Simulation summary

tetragonal AlGaAs2 (P4/mmm)
functional: DFT-PBEsol
volume: 18.4 Å³/atom

tetragonal CdP2 (I4122)
functional: DFT-PBEsol
volume: 21.7 Å³/atom
experimental value: CdP2 (Pna21): volume = 23.07 Å³/atom (diffraction)